cubic MnRuCoSn (F4̄3m, #216) / GGA-PBEsol / mean atomic volume: 13.8 Å³/atom
hexagonal BaGa₅ (P6/mmm, #191) / r2SCAN meta-GGA / mean atomic volume: 22.4 Å³/atom
monoclinic Nb₂CoSi₂ (C2/m, #12) / r2SCAN meta-GGA / mean atomic volume: 14.1 Å³/atom
tetragonal Hf₂FePtSb₂ (I4̄2d, #122) / r²SCAN+rVV10 / mean atomic volume: 19.7 Å³/atom
monoclinic Ti₂MnTe₆ (C2/m, #12) / r²SCAN+rVV10 / mean atomic volume: 27.2 Å³/atom
orthorhombic ScTaCo₂Bi₂ (Pmn2₁, #31) / GGA-PBEsol / mean atomic volume: 18.6 Å³/atom
tetragonal KCO (I4/mmm, #139) / r2SCAN meta-GGA / mean atomic volume: 16.2 Å³/atom
orthorhombic Ag₄Ga₃ (Fmm2, #42) / GGA-PBEsol / mean atomic volume: 16.7 Å³/atom
orthorhombic HfZrIr₂W₂ (Imm2, #44) / HSE12s / mean atomic volume: 17.3 Å³/atom
trigonal CsLi₅Bi₂ (P3m1, #156) / PET-MAD-S 1.6+D3(BJ) (machine-learned potential) / mean atomic volume: 27.5 Å³/atom
monoclinic BaSrAl₂Nb₂O₁₀ (C2, #5) / SevenNet-0 (machine-learned potential) / mean atomic volume: 14.2 Å³/atom
rhombohedral CuAl₆ (R3̄, #148) / TM / mean atomic volume: 15.1 Å³/atom
triclinic IrRh₃P₈ (P1, #1) / GGA-PBEsol / mean atomic volume: 15.0 Å³/atom
rhombohedral Sc₂PBi (R3̄m, #166) / GGA-PBEsol / mean atomic volume: 21.7 Å³/atom
cubic HfZrIrCo (F4̄3m, #216) / GGA-PBEsol (remark: not the ground state) / mean atomic volume: 16.5 Å³/atom
orthorhombic Sn₂CdTe₃ (Fmmm, #69) / HISS / mean atomic volume: 30.6 Å³/atom
K2MnH6 (Fm-3m) / HSE06 hybrid DFT / mean atomic volume: 15.3 Å³/atom
RbLiBr2 (Immm) / GGA-PBEsol / mean atomic volume: 30.6 Å³/atom; vs measured: RbLiBr2 (Cmcm): volume 31.56 Å³/atom (diffraction)
orthorhombic CaCrO₄ (Imma, #74) / r2SCAN meta-GGA / mean atomic volume: 13.9 Å³/atom; vs measured: CaCrO4 (I41/amd): volume 13.89 Å³/atom (diffraction)
orthorhombic Hf₃ZnO (Cmcm, #63) / GGA-PBEsol / mean atomic volume: 15.9 Å³/atom
Ni4Si (I4/m) / r²SCAN+rVV10 / mean atomic volume: 10.3 Å³/atom
hexagonal Mn (P6/mmm, #191) / GGA-PBEsol / mean atomic volume: 10.4 Å³/atom; vs measured: Mn (I-43m): volume 12.20 Å³/atom (diffraction)
Ag (Im-3m) / rSCAN / mean atomic volume: 17.4 Å³/atom; vs measured: Ag (Fm-3m): volume 17.06 Å³/atom (diffraction)
tetragonal YCo₂Si₂ (I4/mmm, #139) / r2SCAN meta-GGA / mean atomic volume: 14.4 Å³/atom